{"compound": "ordered Cu2FeSi0.5Ge0.5S4", "space_group": "#6", "method": "HSE06", "density [g/cm³]": 4.005, "mean distance to the nearest neighbour [Å]": 2.238, "lattice constant a [Å]": 6.182, "lattice constant b [Å]": 7.503, "lattice constant c [Å]": 6.464, "β of the conventional cell [°]": 90.12}
{"compound": "barium calcium tungstate", "space_group": "#12", "system": "-1% uniaxial strain along [001]", "method": "PBEsol", "volume [Å³/atom]": 14.5, "experiment": "unstrained Ba2CaWO6 (I4/m): volume = 14.81 Å³/atom (diffraction)"}